NaLiZnO2 (P3m1, No. 156) by DFT-HSE06 => theoretical direct band gap 3.45 eV
cubic CdIn2S4 by DFT-HSE06 => theoretical direct band gap 2.43 eV; vs experiment: smallest direct gap 2.47 eV (300 K, photovoltaic effect)
K2Mo3O10 (C2/c, No. 15) by DFT-r2SCAN => theoretical direct band gap 3.74 eV
KSrTiNbO6 (R3m, No. 160) by DFT-r2SCAN => theoretical direct band gap 2.52 eV
CsMgCo2O6 (P-1, No. 2) by DFT-r2SCAN => theoretical direct band gap 0.16 eV
monoclinic TmO(OH) by DFT-HSE06 (remark: 4f levels left out) => theoretical direct band gap 5.74 eV
HgAl2Te2Cl4 (P2_1, No. 4) by DFT-HSE06 => theoretical direct band gap 3.46 eV
CdZn(SeCN)4 (I-4, No. 82) by DFT-HSE06 => theoretical direct band gap 4.45 eV
K2HgSn (Cmcm) by DFT-HSE06 => theoretical direct band gap 0.54 eV
BaCaP2S6 (Pc, No. 7) by DFT-PBE => theoretical direct band gap 3.06 eV
CuAu-type CuGaS2 by DFT-HSE06 => theoretical direct band gap 1.74 eV; vs experiment: CuGaS2 (I-42d): band gap 2.53 eV (with an exciton binding energy of 29 meV added, extrapolated to 0 K, by photoluminescence, on a single crystal)
LiMnInS3 (R3m) by DFT-r2SCAN => theoretical direct band gap 2.05 eV
Na2O2 (P-62m, No. 189) by r2SCANh => theoretical direct band gap 4.05 eV, mass density 2.69 g/cm3; vs experiment: density 2.55 g/cm³ (hexagonal)
Rb2(OH)2·H2O (Cm, No. 8) by DFT-HSE06 => theoretical direct band gap 5.18 eV
Rb2MnCl5 (Cmc2_1, No. 36) by r2SCAN+U => theoretical direct band gap 0.78 eV
Sr(OH)2·H2O (Pc) by DFT-HSE06 => theoretical direct band gap 6.63 eV
CoAlO4H2 (R-3m, No. 166) by DFT-HSE06 => theoretical direct band gap 4.73 eV
NaCuMgTe2 (R3m, No. 160) by DFT-HSE06 => theoretical direct band gap 1.75 eV
Sr2MgP2 (Pnma) by DFT-HSE06 => theoretical direct band gap 1.91 eV
Y4MgS7 (Cm) by DFT-HSE06 => theoretical direct band gap 2.29 eV
NaZnSb (P63mc) by DFT-HSE06 => theoretical direct band gap 0.61 eV, mass density 5.09 g/cm3, energy above the convex hull of competing phases 12 meV/atom
Cs5AuSn4 (I-4, No. 82) by DFT-PBE => theoretical direct band gap 0.74 eV
Fe(OH)2F (Cc) by r2SCAN+U => theoretical direct band gap 2.97 eV
rock-salt NiO by DFT-HSE06 => theoretical direct band gap 4.99 eV, mass density 6.82 g/cm3; vs experiment: density 6.67 g/cm³ (bunsenite); NiO (R-3m): band gap 4.0 eV (powder, O K-edge x-ray emission and absorption)
Cs2Rb5In2Br9 (Amm2, No. 38) by r2SCAN+rVV10 => theoretical direct band gap 2.52 eV
NbReO6 (C2/m) by DFT-HSE06 => theoretical direct band gap 3.75 eV
NaGeTaO5 (C2/c, No. 15) by DFT-HSE06 => theoretical direct band gap 5.17 eV
NaTl2IrF6 (Fm-3m, No. 225) by DFT-HSE06 => theoretical direct band gap 3.65 eV
LiTlZnSe2 (P3m1, No. 156) by DFT-HSE06 => theoretical direct band gap 1.59 eV
LiFeV2O7 (C2, No. 5) by r2SCAN+U => theoretical direct band gap 2.70 eV
FrLiMgI4 (Ama2, No. 40) by DFT-HSE06 => theoretical direct band gap 4.91 eV
RbRa2Br5 (I4/mcm, No. 140) by DFT-HSE06 => theoretical direct band gap 5.20 eV